Simulation summary

tetragonal CuZr2
functional: r²SCAN
E_form: -0.14 eV/atom
experimental value: formation enthalpy -33 kJ/mol (by calorimetry)

Sn2SeS3 [R-3m, no. 166]
functional: SevenNet-l3i5 (machine-learned potential)
E_form: -0.36 eV/atom

Sn3Ge2Si [P3m1, no. 156]
functional: PBEsol
E_form: 0.06 eV/atom

NaLiSe [F-43m, no. 216]
functional: PBEsol
remark: doubtful: it includes the strain energy of another functional's geometry
E_form: -1.09 eV/atom

Mo4S3Se2Te3 [P3m1, no. 156]
functional: LDA
remark: doubtful: it includes the strain energy of another functional's geometry
E_form: -0.63 eV/atom

NiAl4 [R-3m, no. 166]
functional: PBE
E_form: -0.19 eV/atom

K4Br3Cl [Im-3m, no. 229]
functional: PBEsol
E_form: -1.83 eV/atom

ZrSiSe [P4/nmm]
functional: PET-OMAD-S (machine-learned potential)
E_form: -1.19 eV/atom

CoNiCu [Imm2, no. 44]
functional: PBE
remark: doubtful: it includes the strain energy of another functional's geometry
E_form: 0.11 eV/atom

Ge2BiSbTe4Se [Cm, no. 8]
functional: r²SCAN
remark: doubtful: it includes the strain energy of another functional's geometry
E_form: -0.09 eV/atom

Li2GaAlO4 [C2221, no. 20]
functional: MACE-MPA-0 (machine-learned potential)
E_form: -2.51 eV/atom

Zr2AsP3S12 [Pm, no. 6]
functional: PBE
E_form: -0.63 eV/atom

orthorhombic SrSnO3 [Pnma, no. 62]
functional: MACE-MPA-0+D3(BJ) (machine-learned potential)
E_form: -2.52 eV/atom

ThCo2As2 [P4/nmm, no. 129]
functional: MACE-MPA-0 (machine-learned potential)
E_form: -0.79 eV/atom

Hf4S5Se3 [Cm, no. 8]
functional: rev-vdW-DF2
E_form: -1.58 eV/atom

wurtzite MgTe
functional: LDA
remark: doubtful: it includes the strain energy of another functional's geometry
E_form: -0.82 eV/atom
experimental value: formation enthalpy -208 kJ/mol (powder, tabulated experimental enthalpy)

MnBi [P63/mmc, no. 194]
functional: LDA
remark: doubtful: it includes the strain energy of another functional's geometry
E_form: 0.49 eV/atom
experimental value: formation enthalpy -4.7 kcal/mol (298 K)

zincblende SiGe [F-43m, no. 216]
functional: PBE+rVV10L
remark: doubtful: it includes the strain energy of another functional's geometry
E_form: 0.03 eV/atom

ZrNb2Mo3C6 [P2/m]
functional: MACE-MPA-0 (machine-learned potential)
E_form: -0.25 eV/atom

TiSnO4 [P63mc, no. 186]
functional: SCAN
remark: doubtful: it includes the strain energy of another functional's geometry
E_form: -2.32 eV/atom

NbW2Mo3 [Cmm2]
functional: PET-OMat-S (machine-learned potential)
E_form: -0.03 eV/atom

Cu3AgCl4 [P-43m, no. 215]
functional: PBEsol
E_form: -0.41 eV/atom

WNbGeSi3 [Pm]
functional: r2SCAN+rVV10
remark: doubtful: it includes the strain energy of another functional's geometry
E_form: -0.31 eV/atom

defect chalcopyrite CdAl2S4
functional: PBEsol
E_form: -0.97 eV/atom